Calculated properties

monoclinic Li₃Zn₄GaAl₂Si₁₀S₁₀ (C2/m) by DFT-HSE06 => computed band gap 1.2 eV
monoclinic Cs₁₅Ca₁₆VI₁₆Br₃₂ (Cm) by r²SCAN0 => computed band gap 3.0 eV
rhombohedral InIr(BO₃)₂ (R-3) by DFT-HSE06 => computed band gap 3.8 eV
triclinic (NH₄)₇Cu(NH₃)(IO₄)₈ (P1) by HSE06+D3 => computed band gap 1.7 eV
monoclinic Tl₇TcP₈O₁₆F₁₆ (C2/m) by DFT-HSE06 => computed band gap 0.3 eV
tetragonal SrLa₂Se₄ (I-42d) by DFT-HSE06 => computed band gap 2.7 eV
hexagonal Ca₆MgCu₅PbP₅ (P-62m) by r²SCANh => computed band gap 0.5 eV
CeThO4 (P-3m1) by DFT-HSE06 => computed band gap 2.7 eV
monoclinic MnRhTe₄ (P2₁/m) by DFT-r2SCAN => computed band gap 0.0 eV
monoclinic Cs₂Li₂SeS (C2/m) by DFT-HSE06 => computed band gap 3.4 eV
orthorhombic BaY₄Ge₅ (Cmcm) by DFT-r2SCAN => computed band gap 0.0 eV
tetragonal YBiO₄ (P42₁2) by HSE06+D3 => computed band gap 2.6 eV
tetragonal GaAsO₄ (P-42₁m) by DFT-HSE06 => computed band gap 2.7 eV
triclinic CsRb₃InHf₂ZrSbO₁₂ (P1) by G0W0 with spin-orbit coupling => computed band gap 4.8 eV
trigonal CuScS₂ (P3m1) by DFT-HSE06 => computed band gap 1.9 eV; vs lab value: band gap 2.05 eV (powder, diffuse reflection spectroscopy)
tetragonal GaTaO₄ (I4₁md) by r²SCANh => computed band gap 3.8 eV; vs lab value: GaTaO4 (P2/c): band gap 4.61 eV (powder, diffuse reflectance)